Simulation summary

With MACE-MPA-0 (machine-learned potential), we obtain for Na2TaNbO6 (Amm2) (+1.6% uniaxial strain parallel to [010]) an energy relative to the unstrained cell of 1.795 meV/atom and a uniaxial stress, positive in tension of 2.752 GPa. In experiments on WO3 (P21/c), the volume is 13.22 Å³/atom (diffraction). Calculations on WO3 (Pm-3m) with LAK yield a volume of 13.9 Å³ per atom. Calculations on RuCuAg (I4mm) with DFT-PBEsol yield a density of states within about 0.2 eV of the Fermi level of 0.934 states/eV per atom and a mean Fermi velocity of 3.659 10⁵ m/s. In experiments on Mg0.5Zn0.5O (alloy, P63mc), the band gap is 4.5 eV (film). With HSE06@PBE, we obtain for ordered Mg0.5Zn0.5O (P3m1) (-1.5% [1-100] uniaxial strain, lateral dimensions fixed) a calculated smallest direct gap of 3.487 eV. Experimentally, unstrained TlI (Cmcm) has an electronic permittivity of 7.7 (square of refractive index, labelled sodium D line). Calculations on TlI (thallium(I) iodide) (Fm-3m) ((001) biaxial strain, ε = -0.5%) with DFT-PBE yield a lowest optical phonon at the zone centre (negative if imaginary) of 40.86 cm⁻¹ and a mean electronic relative permittivity of 5.574. With DFT-PBE, we obtain for PbTaTe3 (P63/mmc) a density of states within about 0.2 eV of the Fermi level of 0.578 states/eV per atom. Calculations on TiSe2 (titanium diselenide) (Pa-3) (under 2 GPa pressure) with optB88-vdW yield a density of states within about 0.4 eV of the Fermi level of 0.762 states/eV per atom and an enthalpy relative to the octahedral (1T) structure of 295.6 meV/atom. Calculations on SrLaFe2O6 (R32) with DFT-PBE yield a density of states within about 0.2 eV of the Fermi level of 0.327 states/eV per atom, a spin polarisation near the Fermi level of -47.20 % and a largest spin moment on one atom of 2.765 μB. With SevenNet-0 (machine-learned potential), we obtain for SrSn3Te4 (Pm-3m) a volume of 35.3 Å³ per atom. Calculations on ordered ScGe0.5Si0.5 (Amm2) ((001) biaxial strain, ε = +0.5%) with DFT-PBEsol yield a longest distance from Sc to its first shell of neighbours of 2.984 Å and a strain normal to the (001) plane of -0.150 %. With PET-OMAD-S (machine-learned potential), we obtain for Pb5Sn2S5Se2 (R3m) a volume of 25.9 Å³ per atom. With DFT (LDA), we obtain for an atomically thin sheet of GaCl3 (gallium(III) chloride) an ionization potential of 7.97 eV. With DFT-PBE, we obtain for BaTaInSi2 (Cmmm) a formation energy of -0.03 eV per atom. Calculations on In3PSb2 (P3m1) with DFT-PBEsol yield a volume of 31.4 Å³ per atom. With DFT-PBEsol, we obtain for BaCo2CN (Fmmm) (+3% biaxial strain in the (001) plane) a calculated band gap of 0.00 eV. Calculations on silver subfluoride (Ag2F) (P-3m1) with revPBE+D3(BJ) yield a bulk modulus of 97 GPa. Calculations on ordered Hf0.5Ti0.5O2 (C2/m) (+3% [010] uniaxial strain, lateral dimensions fixed) with DFT-PBEsol yield a mean distance to the nearest neighbour of 1.976 Å, a shortest distance from Hf to its first shell of neighbours of 2.054 Å and a longest distance from Hf to its first shell of neighbours of 2.147 Å. In the lab, C (diamond, Fd-3m) shows a static permittivity of 5.5 (298 K). With DFT-PBEsol, we obtain for 4H-carbon a static dielectric constant of 5.9. With SCAN, we obtain for rock-salt tin monoselenide (Fm-3m) (remark: doubtful: it includes the strain energy of another functional's geometry) an energy relative to the Cmcm structure of 22.42 meV/atom. With PBE+rVV10L, we obtain for CdPb2CuO4 (Pmm2) (under 6 GPa pressure) a density of states within about 0.2 eV of the Fermi level of 0.396 states/eV per atom and a largest spin moment on one atom of 0.000 μB. With DFT-PBEsol, we obtain for Zn6S2Se3Te (P3m1) (sheared by +1.5% between the [0001] and [1-100] axes) a mean distance to the nearest neighbour of 2.393 Å, a shortest distance from Zn to its first shell of neighbours of 2.303 Å and a longest distance from Zn to its first shell of neighbours of 2.616 Å. With PBE+D3(BJ), we obtain for ordered WS1.25Se0.75 (Pm) (Pm ordered phase, 35% dissimilar pairs) a formation energy of -0.79 eV per atom. With rigid-ion Morse (force field), we obtain for Li8GeO6 (P63cm) (+1% uniaxial strain parallel to [1-100]) an energy relative to the unstrained cell of 0.299 meV/atom and a uniaxial stress, positive in tension of 0.971 GPa. Calculations on CsBa2Co2F9 (R3m) with PBE+U yield a volume of 15.8 Å³ per atom. In the lab, La (P63/mmc) shows a Debye temperature of 142 K (low-temperature value). With DFT (r2SCAN), we obtain for dhcp La (P63/mmc) (started as P63/mmc) an elastic Debye temperature of 148.4 K. With PET-OMat-S (machine-learned potential), we obtain for zinc-blende Si0.5Ge0.5 (F-43m) (under 1 GPa pressure) a volume of 21.7 Å³ per atom. With DFT-PBEsol, we obtain for SnTi4C3Ge2 (P3m1) a volume of 16.2 Å³ per atom. Calculations on cubic perovskite cesium magnesium fluoride with PBE+D3(BJ) yield a volume of 15.1 Å³ per atom. As measured, ZrPtSi (Pnma) has a volume of 16.17 Å³/atom (295 K, diffraction). Calculations on ZrPtSi (F-43m) with optB88-vdW yield a volume of 19.3 Å³ per atom. Calculations on Pb3Ge5 (Pmm2) (in the Sn3Ge5 lattice) with DFT (LDA) yield a density of states within about 0.2 eV of the Fermi level of 0.159 states/eV per atom. With DFT (LDA), we obtain for Fe3Co2Mn (P-3m1) a net magnetic moment of 2.04 μB per atom. With DFT-PBEsol, we obtain for ordered RuGe0.5Si0.5 (Pmn21) ((001) biaxial strain, ε = -1%) a volume of 13.7 Å³ per atom.